Compound & Space group & Case & experiment & Functional & Remark & Result \\
\hline
W4S5Se3 & Cm & Cm order with 40% unlike pairs & - & PBE+D3(BJ) & - & theoretical energy gap 0.84 eV \\
CuAuRb₂O₂ & C2/m, #12 & - & - & PBEsol & without LO-TO splitting & maximum zone-center phonon frequency (no LO-TO splitting) 607 cm-1 \\
manganese dioxide (MnO₂) & P4₂nm, #102 & +3% biaxial strain in the (001) plane & unstrained MnO2 (tetragonal, P42/mnm): density = 5.08 g/cm³ (298 K) & r2SCAN & - & lattice constant a 4.523 Å; c-axis lattice parameter 2.807 Å; D_calc 5.027 g/cm3; mean nearest-neighbour distance 1.871 Å; smallest first-neighbour distance of oxygen 1.871 Å; maximum first-shell bond length around oxygen 1.949 Å \\
CrSbO₃ & R3c, #161 & - & - & PBE+U & - & maximum local spin moment 2.920 μ_B \\
Si & - & sheet & - & GFN1-xTB (tight binding) & - & average two-dimensional elastic modulus E_2D 56.86 N/m \\
Cu2ScAlO4 & C2/m & - & - & MACE-MPA-0 (machine-learned potential) & - & E_form -2.30 eV/atom \\
NiCo₃Si₈ & C2/m, #12 & +1% biaxial strain in the (001) plane & - & r2SCAN & - & DOS within ~0.4 eV of E_F 0.251 states/eV per atom \\
RuCoGeAl & P4mm & - & - & MACE-MPA-0 (machine-learned potential) & - & c44 89.78 GPa; isotropic Poisson ratio (VRH) 0.304; aggregate compressional wave velocity V_P 6.361 km s⁻¹; transverse wave speed c_T in a polycrystalline solid 3.374 km s⁻¹; Debye temperature from elastic wave velocities 481.1 K \\
BiRbCs₂F₆ & Fm3̄m, #225 & -0.8% biaxial strain in the (001) plane & - & r2SCAN & - & D_calc 4.809 g/cm3; mean nearest-neighbour distance 2.527 Å; smallest first-neighbour distance of cesium 3.446 Å; maximum first-shell bond length around cesium 3.464 Å; strain along the (001) plane normal 0.258 % \\
silver chromium disulfide (AgCrS₂) & R3m, #160 & spins alternating (10-10) planes & - & PBEsol & - & magnetic moment 0.00 Bohr magnetons per atom \\
Co₇Hf₄Ge₆ & Im3̄m, #229 & +4.5% shear strain between [110] and [001] & - & PBEsol & - & mean nearest-neighbour distance 2.448 Å; smallest first-neighbour distance of germanium 2.362 Å; maximum first-shell bond length around germanium 2.457 Å \\
Tl₂Cs₂I₃Cl₃ & R3m, #160 & +1% biaxial strain in the (0001) plane, other dimensions held & - & LDA & doubtful & electron effective mass m* 0.25 mₑ \\
BiRh₂Zr₂Sb & R3m, #160 & - & - & rev-vdW-DF2 & - & theoretical energy gap 1.09 eV \\
SiGe & R3̄m, #166 & -2% uniaxial strain along [11-20] & Si0.5Ge0.5 (diamond-type random alloy, Fd-3m): highest zone-centre phonon = 490 cm⁻¹ (film, 300 K, Raman scattering) & PBEsol & doubtful: the result may have an error that comes from the set-up or the analysis; without LO-TO splitting & maximum zone-center phonon frequency (no LO-TO splitting) 467 cm-1 \\
1T-ferrous chloride & P3̄m1, #164 & - & FeCl2 (R-3m): formation enthalpy = -341.79 kJ/mol (298.15 K) & vdW-DF & - & E_form -1.07 eV/atom \\
La2Pb & P63/mmc & - & - & PBEsol+SOC & - & DOS within ~0.2 eV of E_F 1.810 states/eV per atom \\